PET-OMAD-S (machine-learned potential) run on Mo1 Ni5 (Cmmm) finished: volume = 11.1 A^3/atom
MS-B86bl run on Sn4SSeTe2 (Pmm2) finished: volume = 29.2 A^3/atom
SevenNet-l3i5 (machine-learned potential) run on N1 Si1 Ti2 (R3m) finished: volume = 12.5 A^3/atom
GGA-PBEsol run on Ga1 In1 N2 (P-4m2), +1% biaxial strain in the (100) plane finished: volume = 13.5 A^3/atom
PET-MAD-S 1.6 (machine-learned potential) run on La4 O4 S1 Te1 (Cmmm), +1.6% biaxial strain in the (100) plane finished: volume = 21.5 A^3/atom
r2SCAN+rVV10 run on Al1 Cu2 Ni2 (I4/mmm), +1% biaxial strain in the (001) plane finished: volume = 11.2 A^3/atom
GGA-PBEsol run on Rh5Pb3 (Cmmm) finished: volume = 16.8 A^3/atom
rSCAN run on Ag1 La1 Mg1 (I4/mmm) finished: volume = 26.2 A^3/atom
HSE run on Ag1 Pt1 W1 (P4/nmm), +1.2% biaxial strain in the (001) plane finished: volume = 16.2 A^3/atom
GGA-PBEsol run on LaTi2GaC (P4/mmm) finished: volume = 18.3 A^3/atom
GGA-PBEsol run on Br4 In1 Na1 (I-4) finished: volume = 38.4 A^3/atom [experiment: Br4 In1 Na1 (P212121): volume 32.80 Å³/atom (diffraction)]
rev-vdW-DF2 run on Ge3 Ru4 Zr1 (Im-3m) finished: volume = 14.8 A^3/atom
BEEF-vdW run on Sb2 Sn1 Te4 (R-3m), +1.2% biaxial strain in the (0001) plane finished: volume = 35.1 A^3/atom [experiment: unstrained Sb2 Sn1 Te4 (R-3m): volume 31.94 Å³/atom (diffraction)]
r2SCAN+rVV10 run on Zr2C (C2/m) finished: volume = 17.2 A^3/atom
optB88-vdW run on indium (Cmcm) finished: volume = 27.8 A^3/atom [experiment: In (I4/mmm): volume 26.02 Å³/atom (diffraction)]
r²SCAN run on S2 Te1 Y2 (Immm) finished: volume = 30.3 A^3/atom